Cu3In2AlO6 in C2/m
functional: revPBE+D3(BJ)
theoretical smallest direct gap: 1.211 eV

CaSn in Cmcm, (010) surface, 5.7 Å film
functional: LDA
D(E) averaged from about 0.2 eV below to about 0.2 eV above EF: 0.442 states/eV per atom

WSiC2 in P3m1
functional: r2SCAN
formation energy: 0.17 eV/atom

Ir9Ag2Cu in Pm
functional: r2SCAN
remark: doubtful: it includes the strain energy of another functional's geometry
formation energy: 0.20 eV/atom

Zr2NbC2N in P-3m1, W substituting for Nb, 1 in 4
functional: r2SCAN
substitution energy E_sub: 1.53 eV

NaSn2As2 in R-3m, (11-20) surface, 8.1 Å film
functional: PBEsol
D(E) averaged from about 0.2 eV below to about 0.2 eV above EF: 0.595 states/eV per atom

SnPtS4 in P2/m, sheet, 2 layers
functional: LDA
VBM depth below vacuum: 6.27 eV

rutile TiO2 in P42/mnm, (100) surface, 4.6 Å film
functional: rSCAN
VBM depth below vacuum: 8.45 eV
experiment: TiO2 (P42/mnm): ionisation energy = 7.67 eV (single crystal, (110) face, UPS work function plus XPS valence-band edge)

rutile VO2(100) surface in P42/mnm, 4.6 Å thick layer
functional: PBE
D(E) averaged from about 0.2 eV below to about 0.2 eV above EF: 0.417 states/eV per atom
spin polarisation in the vicinity of the Fermi level: 99.62 %
maximum site-projected spin moment: 0.785 μB

TaSe2 in C2/m, two-dimensional crystal, 1 ML
functional: PBE
remark: doubtful: it includes the strain energy of another functional's geometry
formation energy: -0.81 eV/atom

cubic perovskite CsCdF3, Hg_Cd, 1 out of 8
functional: HSE06
theoretical maximum gap around the Fermi energy: 4.471 eV
theoretical energy separation between the highest filled and lowest empty states: 4.471 eV

InGaAlAs3(11-20) surface in P3m1, 4.2 Å thick layer
functional: PBE
VBM depth below vacuum: 5.32 eV

NiSi(100) surface in Pmmn, 10.4 Å thick layer
functional: PBE
remark: doubtful: it includes the strain energy of another functional's geometry
surface energy σ: 1.48 J/m^2

Al5P3As2 in R3m, (11-20) surface, 5.9 Å film
functional: HSE03
theoretical energy gap: 0.81 eV

A-type Y2O3(0001) surface in P-3m1, 17.4 Å thick layer
functional: r2SCAN
average nearest-neighbor distance ⟨dNN⟩: 2.272 Å
z_max − z_min of the slab's atomic positions: 15.89 Å
shortest interatomic distance: 2.197 Å

alpha-cristobalite SiO2(100) surface in P41212, 7.5 Å thick layer
functional: SevenNet-0 (machine-learned potential)
surface energy σ: 0.53 J/m^2
experiment: SiO2 (phase not stated): mean surface energy = 0.307 J/m² (silica)